{"formula": "Sc4ZrZn", "sg": "No. 123", "xc": "BEEF-vdW", "volume [Å³/atom]": 22.5}
{"formula": "rhombohedral LaAlO3", "sg": "No. 167", "xc": "PET-MAD-S 1.6 (machine-learned potential)", "volume [Å³/atom]": 10.8, "experimental value": "volume = 11.05 Å³/atom (diffraction)"}